Computed values

Task: estimate the PBEsol result for TiWCo4 [R-3m].
Answer: magnetic moment per atom 0.22 μB per atom

Task: estimate the HSEsol result for FeCo3S8 [R-3] (+1% biaxial strain parallel to (0001)).
Answer: magnetic moment per atom 0.25 μB per atom

In the lab, unstrained MnFe2Ge (alloy, P63/mmc) shows a saturation moment per atom of 1.375 μB (saturation magnetization).
Task: estimate the PBE result for MnFe2Ge [R-3m] (+3% biaxial strain in the (0001) plane, other dimensions held) (remark: doubtful).
Answer: magnetic moment per atom 0.00 μB per atom

Task: estimate the PBEsol result for BaLaFe2O6 [R32].
Answer: magnetic moment per atom 0.66 μB per atom

Q: What does optB88-vdW give for a two-dimensional crystal of VSe2 (uniaxial strain of -1% parallel to the shortest primitive vector) (remark: not the ground state; doubtful)?
A: The magnetic moment per atom is 0.10 μB per atom.

Task: estimate the r²SCAN result for Li4Mn3O6F [C2/m].
Answer: magnetic moment per atom 0.00 μB per atom

Q: What does PBEsol give for ordered CuSn0.5Ge0.5O3 [R3] (4 GPa)?
A: The magnetic moment per atom is 0.20 μB per atom.

Q: What does LDA give for Pb2TiRuO6 [P4/mmm] (remark: doubtful)?
A: The magnetic moment per atom is 0.00 μB per atom.

In the lab, PtFe3 (Pm-3m) shows a saturation moment per atom of 2.24 μB (Cu3Au type, 0 K, ordered state).
Task: estimate the rVV10 result for L12 PtFe3 [Pm-3m].
Answer: magnetic moment per atom 2.11 μB per atom

Q: What does PW91 give for NaMnBi [P4/nmm] (+1.5% biaxial strain parallel to (110))?
A: The magnetic moment per atom is 0.00 μB per atom.

Task: estimate the PBE+U result for V3NiO4F4 [Ama2].
Answer: magnetic moment per atom 0.08 μB per atom

Q: What does PBE give for Co3NiSiGe [P3m1]?
A: The magnetic moment per atom is 0.14 μB per atom.

Task: estimate the PBEsol result for Fe2CoPt2Ir3 [Pmm2] (-2% biaxial strain parallel to (010)).
Answer: magnetic moment per atom 0.90 μB per atom

Task: estimate the PW91 result for Pb2CuB2O6 [R-3m] (at 12 GPa).
Answer: magnetic moment per atom 0.09 μB per atom

Q: What does r²SCAN give for CsRbMnO3 [Cmce]?
A: The magnetic moment per atom is 0.50 μB per atom.

Q: What does PBE+U give for Tl2CoCrF7 [Imma]?
A: The magnetic moment per atom is 0.27 μB per atom.

Task: estimate the r²SCAN result for LaTiGe [P4/nmm].
Answer: magnetic moment per atom 0.15 μB per atom

Task: estimate the rev-vdW-DF2 result for PtSnV2Se8 [P3m1] (+1% biaxial strain parallel to (0001)).
Answer: magnetic moment per atom 0.19 μB per atom

In experiments on Ni0.75Pd0.25 (alloy, Fm-3m), the saturation moment per atom is 0.59 μB.
Q: What does PBE give for Ni3Pd [Fm-3m]?
A: The magnetic moment per atom is 0.53 μB per atom.

Task: estimate the r2SCAN+rVV10 result for ordered VSe1.5Te0.5 [P3m1].
Answer: magnetic moment per atom 0.39 μB per atom

Q: What does r²SCAN give for AgCo2Ni [Pmm2]?
A: The magnetic moment per atom is 1.11 μB per atom.

Q: What does WC give for FeCo5 [P-3m1]?
A: The magnetic moment per atom is 1.77 μB per atom.

Q: What does r²SCAN give for TaTiO4 [Cmmm]?
A: The magnetic moment per atom is 0.13 μB per atom.

When unstrained EuTiO3 (perovskite, slightly tetragonal at low temperature, I4/mcm) is measured, the saturation moment per atom is 1.346 μB (powder, SQUID magnetometry).
Q: What does PW91 give for EuTiO3 [Pm-3m] (+2.4% biaxial strain parallel to (110))?
A: The magnetic moment per atom is 1.37 μB per atom.